DFT results

GaAlO3 [R3c], -3% uniaxial strain along [0001], other dimensions held
functional: HSE06@PBE
calculated smallest valence-to-conduction band gap at the same k-point: 5.528 eV
lab value: GaAlO3 (alloy, R-3c): band gap 6.45 eV (film, XPS energy-loss onset)

SiC5 [P3m1]
functional: HSE06@PBE
calculated smallest valence-to-conduction band gap at the same k-point: 4.543 eV